| Formula | Space group | System | Functional | Remark | Result | expt. |
|---|---|---|---|---|---|---|
| CoRhNiAl$_3$ | P3m1 | - | GGA-PBE | doubtful: it includes the strain energy of another functional's geometry | E$_f$ -0.7 eV/atom | - |
| TaC | P63/mmc | - | WC | - | N(E) within ~0.2 eV of E$_F$ 0.421 states/eV per atom; average v$_F$ 6.493 10⁵ m/s | - |
| Hf$_2$TiSiO$_8$ | I$\bar{4}$m2 | - | GGA-PBEsol | - | calculated density 6.762 g cm⁻³; avg. NN distance r$_{NN}$ 1.786 Å; lattice parameter a 6.687 Å; lattice parameter c 6.162 Å; ⟨d⟩ from the Ti site to its 4 NNs 1.789 Å | - |
| PbSi$_3$C$_2$Ge$_2$ | Cmm2 | under 5 GPa | GFN1-xTB (tight binding) | - | volume 17 Å^3/atom | - |
| NaAg$_2$ | Fd$\bar{3}$m | - | vdW-DF-cx | - | N(E) within ~0.2 eV of E$_F$ 0.277 states/eV per atom | - |
| NiSi2 | I4/mmm | - | GGA-PBE | - | volume 13 Å^3/atom | NiSi2 (Fm-3m): volume = 13.17 Å³/atom (diffraction) |
| WMoSe$_3$Te | - | two-dimensional structure, uniaxial strain of +0.75% parallel to the shortest primitive vector | GGA-PBEsol | - | energy relative to the unstrained structure 0.539 meV/atom; uniaxial stress as force per unit width (positive for tension) 0.821 N/m | - |
| MgCo$_3$O$_4$ | Pm | - | rigid-ion Morse (force field) | - | lowest optical phonon frequency at Γ (imaginary shown as negative) 94.29 cm^-1 | - |
| AuCuSn$_2$ | P$\bar{6}$m2 | -2% strain applied along the [1$\bar{1}$00] axis | GGA-PBEsol | - | N(E) within ~0.2 eV of E$_F$ 0.346 states/eV per atom; energy relative to the unstrained structure 2.254 meV/atom; uniaxial stress (tension positive) -1.562 GPa | - |
| GeSb$_2$Te$_4$ | - | two-dimensional structure | DFT-LDA | doubtful | EA 4.8 eV | - |
| ZrTeSe | P3m1 | - | r²SCAN | doubtful: it includes the strain energy of another functional's geometry | E$_f$ -1.3 eV/atom | - |
| zinc-blende CdSe | - | - | PET-OMat-S (machine-learned potential) | - | volume 30 Å^3/atom | CdSe (P63mc): volume = 28.05 Å³/atom (diffraction) |